{"compound": "In4AgAu7Bi2Sb2", "space_group": "Cm", "method": "DFT-PBEsol", "theoretical band gap [eV]": 0.0}
{"compound": "CeS2", "space_group": "Fm-3m", "method": "MS1", "theoretical band gap [eV]": 1.0}
{"compound": "Ruddlesden-Popper Sr2TiO4", "space_group": "I4/mmm", "system": "(001) surface, 6.3 Å film", "method": "HSEsol", "theoretical band gap [eV]": 3.4, "experimental value": "bulk Sr2TiO4 (Ruddlesden-Popper n=1 layered perovskite, tetragonal, I4/mmm): band gap = 3.33 eV (powder, UV-Vis diffuse reflectance)"}
{"compound": "Nb3ZnMgIn", "space_group": "I4/mmm", "method": "DFT-r2SCAN", "theoretical band gap [eV]": 0.0}
{"compound": "Ti4Al5(110) slab", "space_group": "I4/mmm", "system": "18.3 Å film", "method": "DFT-HSE06", "theoretical band gap [eV]": 0.0}
{"compound": "ZrPt6Zn5", "space_group": "Cmmm", "system": "(010) surface, 12.0 Å film", "method": "DFT-r2SCAN", "theoretical band gap [eV]": 0.0}
{"compound": "TiNb3C2N2(100) slab", "space_group": "I4/mmm", "system": "6.6 Å film", "method": "DFT-HSE06", "theoretical band gap [eV]": 0.0}
{"compound": "MgMnCu2S4(100) slab", "space_group": "I-42m", "system": "10.6 Å film", "method": "PBEsol+DMFT", "theoretical band gap [eV]": 0.0}